First-principles data

B1 NaBr by HSE06@PBE → calculated smallest valence-to-conduction band gap at the same k-point 5.310 eV; vs experimental value: band gap 7.4 eV
wurtzite ZnSe (P63mc) by GW (G₀W₀@PBE) → calculated smallest valence-to-conduction band gap at the same k-point 2.448 eV; vs experimental value: band gap 2.83 eV (wurtzite)
InBr (Cmcm) by HSE06@PBE → calculated smallest valence-to-conduction band gap at the same k-point 1.498 eV; vs experimental value: smallest direct gap 2.33 eV (2 K, polarised reflection)
ZB InP, -1.5% (111) biaxial strain by HSE06@PBE → calculated smallest valence-to-conduction band gap at the same k-point 1.399 eV; vs experimental value: unstrained InP (F-43m): band gap 1.42 eV
monoclinic GaAl₂P₂Sb (Cm, monoclinic) by PBEsol → calculated smallest valence-to-conduction band gap at the same k-point 0.701 eV
BaCu2Se2 (I4/mmm), -1.5% biaxial strain in the (001) plane by HSEsol → calculated smallest valence-to-conduction band gap at the same k-point 1.268 eV; vs experimental value: unstrained BaCu2Se2 (Pnma): band gap 1.63 eV (diffuse reflectance)
CuAu-ordered GaAlAs₂ by PBEsol → calculated smallest valence-to-conduction band gap at the same k-point 0.998 eV
rhombohedral WSe₂ (R3m, rhombohedral), using the WS₂ cell parameters by rev-vdW-DF2 → calculated smallest valence-to-conduction band gap at the same k-point 1.567 eV; vs experimental value: WSe2 (P63/mmc): smallest direct gap 1.69 eV (as the energy of the A exciton, extrapolated to 0 K, by reflectance contrast spectroscopy, on a flake 20 nm thick)
MgGeO₃ ilmenite, at 8 GPa by PBEsol → calculated smallest valence-to-conduction band gap at the same k-point 4.429 eV; vs experimental value: MgGeO3 (Pbca) at ambient pressure: optical gap 5.68 eV (polycrystal, 295 K, diffuse reflectance)
cubic ZnO (F-43m, cubic), +1% (001) biaxial strain by GW (G₀W₀@PBE) → calculated smallest valence-to-conduction band gap at the same k-point 1.756 eV; vs experimental value: unstrained ZnO (zinc blende, F-43m): band gap 3.27 eV
monoclinic AlBN₂ (Pm, monoclinic), under +1.8% shear between [010] and [100] by HSE06@PBE → calculated smallest valence-to-conduction band gap at the same k-point 4.465 eV
CdHgSe2 (P-4m2) by mBJ → calculated smallest valence-to-conduction band gap at the same k-point 0.933 eV
BN (F-43m), -3% uniaxial strain along [110] by HSE06 → calculated smallest valence-to-conduction band gap at the same k-point 10.08 eV; vs experimental value: BN (hexagonal (h-BN), P63/mmc): smallest direct gap 6.45 eV (film, doped, 300 K, photocurrent excitation spectroscopy)
cubic Cu₂O (Pn-3m, cubic), -1% (001) biaxial strain by WC → calculated smallest valence-to-conduction band gap at the same k-point 0.523 eV; vs experimental value: unstrained Cu2O (Pn-3m): band gap 2.1 eV (298 K)
B3 BeTe, +2.25% (001) biaxial strain by HSE06@PBE → calculated smallest valence-to-conduction band gap at the same k-point 4.283 eV; vs experimental value: unstrained BeTe (zinc blende, F-43m): smallest direct gap 4.1 eV (300 K, optical reflection)
GaBP2 (P-4m2), -0.5% biaxial strain in the (001) plane by PBE → calculated smallest valence-to-conduction band gap at the same k-point 0.704 eV